With LDA, we obtain for perovskite-type SrTiO3 incorporating 1 Y on the Ti sublattice and 1 H in the interstices per 4 formula units (most favorable arrangement found, cell and ions relaxed, space group P1, referred to pseudo-cubic axes a ≤ b ≤ c) (remark: not checked against measurements) a lattice constant a of 3.860 Å, a lattice constant b of 3.921 Å, a lattice constant c of 4.099 Å, a volume per formula unit of 62.04 Å³, a mean bond angle at the anions that join octahedra of 162.6 degrees and a largest deviation of a cell angle from 90° of 0.6 degrees.
In the lab, YNiSi (Pnma) shows a = 6.865, b = 4.154, c = 7.201 Å (Guinier powder X-ray diffraction, on the paper's own axes). Calculations on YNiSi in Pnma (cell setting with b < a < c) with r2SCAN yield a lattice constant a of 6.875 Å, a lattice constant b of 4.143 Å and a lattice constant c of 7.146 Å.
Calculations on Zr-doped wurtzite AlN with Zr on 6.25% of cation sites and charge-compensating vacancies on 2.08% of cation sites (fully relaxed Al44Zr3N48 supercell, one special quasi-random structure) with PBEsol (remark: not checked against measurements) yield a lattice constant a of 3.158 Å and a lattice constant c of 4.960 Å.
With LDA, we obtain for layered hexagonal phase of GaN containing magnesium at 16.7% and niobium at 8.33% of the cation sites, constrained to stay flat (fully relaxed Ga36Mg8Nb4N48 supercell, one special quasi-random structure) (remark: not checked against measurements) a lattice constant a of 3.358 Å and a lattice constant c of 4.523 Å.